Compound; Symmetry; System; Method; Result; expt.
InAl₂Sb₃; I4̄m2; -; SCAN; hole mass (harmonic mean over directions) 0.136 m_e; -
NbTiMo₂; Fm3̄m; -; PBE; volume 16 Å³ per atom; -
GaP; -; at 1 GPa; r²SCAN; volume 20 Å³ per atom; GaP (F-43m) at ambient pressure: volume 20.24 Å³/atom (diffraction)
Hf₂TiN₃; P3̄m1; -; PET-MAD-S 1.6 (machine-learned potential); volume 11 Å³ per atom; -